TiPd2Ag4 (C2/m), -1% uniaxial strain along [010] by OFR2 -> average DOS within approximately ±0.2 eV of the Fermi level 0.461 states/eV per atom
ZrTi₂Se₆ (C2/m) by vdW-DF-cx -> average DOS within approximately ±0.2 eV of the Fermi level 0.203 states/eV per atom
Sr₂FeMoSe₆ (Fm3̄m) by AM05 -> average DOS within approximately ±0.2 eV of the Fermi level 0.888 states/eV per atom, near-EF spin polarization -3.51 %, highest spin moment of any atom 3.100 Bohr magnetons
Ba₂Na₃Se₂Te₂ (I4/mmm) by PBEsol -> average DOS within approximately ±0.2 eV of the Fermi level 0.633 states/eV per atom
cubic Laves phase NbCo₂ by r²SCAN -> average DOS within approximately ±0.2 eV of the Fermi level 1.468 states/eV per atom
CuSi (F4̄3m) by LDA -> average DOS within approximately ±0.2 eV of the Fermi level 0.591 states/eV per atom, avg. Fermi velocity vF 9.139 10⁵ m/s, ΔE relative to Immm 622.8 meV atom⁻¹
Zr₃CP (Cmcm) by r2SCAN-L -> average DOS within approximately ±0.2 eV of the Fermi level 0.418 states/eV per atom
YRu₂Cd₃ (P6/mmm), at 15 GPa by HSE06 -> average DOS within approximately ±0.2 eV of the Fermi level 0.696 states/eV per atom
TmMn₂Ge₂ (I4/mmm), -3% biaxial strain in the (110) plane by HSE06 -> average DOS within approximately ±0.2 eV of the Fermi level 0.306 states/eV per atom, near-EF spin polarization -8.43 %, highest spin moment of any atom 3.452 Bohr magnetons [expt.: unstrained TmMn2Ge2 (I4/mmm): ordered moment = 6.63 μB (polycrystal, for Tm, 2 K, neutron powder diffraction)]
IrSi₂ (C2/m), on the lattice of IrGe2 by LDA -> average DOS within approximately ±0.2 eV of the Fermi level 0.345 states/eV per atom
HfTaSnS₆ (Cm) by r2SCAN+D3(BJ) -> average DOS within approximately ±0.2 eV of the Fermi level 0.231 states/eV per atom
VPtSe₂Te₂ (P3̄m1), on the lattice of TaPtSe2Te2 by PBEsol+SOC -> average DOS within approximately ±0.2 eV of the Fermi level 0.516 states/eV per atom, highest spin moment of any atom 1.240 Bohr magnetons, maximum on-site orbital magnetic moment (absolute value) 0.040 Bohr magnetons
Ir₅Pt₃Ni₂ (Cm), Cm order with 55% unlike pairs by PBEsol -> average DOS within approximately ±0.2 eV of the Fermi level 1.357 states/eV per atom, relative energy vs. the Cm ordering with 52% heteroatomic pairs 15.07 meV atom⁻¹
TaRh₄Al₅ (P4/mmm) by LDA -> average DOS within approximately ±0.2 eV of the Fermi level 0.299 states/eV per atom
Sr₂Mo₂CP₂ (C2/m), on the lattice of Sr2Mn2CP2 by r²SCAN -> average DOS within approximately ±0.2 eV of the Fermi level 0.560 states/eV per atom
ZrTe₂ (P6₃mc) by HSE06+D3(BJ) -> average DOS within approximately ±0.2 eV of the Fermi level 0.167 states/eV per atom
A15 V₃Co, +2% uniaxial strain along [110] by r²SCAN (remark: doubtful: the average over energy may be far from the value at the Fermi level itself, and can even change the other way) -> average DOS within approximately ±0.2 eV of the Fermi level 0.659 states/eV per atom
HfZr3NbN5 (Imm2) by r²SCAN -> average DOS within approximately ±0.2 eV of the Fermi level 0.351 states/eV per atom
NbSiSe (P4/nmm), +0.8% biaxial strain in the (001) plane by r2SCAN+D3(BJ) -> average DOS within approximately ±0.2 eV of the Fermi level 0.397 states/eV per atom, energy relative to the unstrained structure 1.758 meV atom⁻¹, average in-plane normal stress (+ tensile, − compressive) 2.123 GPa
TiAu4 (I4/m), +0.5% uniaxial strain along [100] by MS-B86bl -> average DOS within approximately ±0.2 eV of the Fermi level 0.598 states/eV per atom
Ta₂WS₂Se₄ (P3m1) by LDA -> average DOS within approximately ±0.2 eV of the Fermi level 0.550 states/eV per atom
MgZrIn (P4/nmm) by HSE06 -> average DOS within approximately ±0.2 eV of the Fermi level 0.507 states/eV per atom
In4NSb3 (Pmm2) by BEEF-vdW -> average DOS within approximately ±0.2 eV of the Fermi level 0.151 states/eV per atom
NbTiMoS6 (P3m1), +1% biaxial strain in the (0001) plane by r2SCAN+rVV10 (remark: doubtful: the average over energy may be far from the value at the Fermi level itself, and can even change the other way) -> average DOS within approximately ±0.2 eV of the Fermi level 0.499 states/eV per atom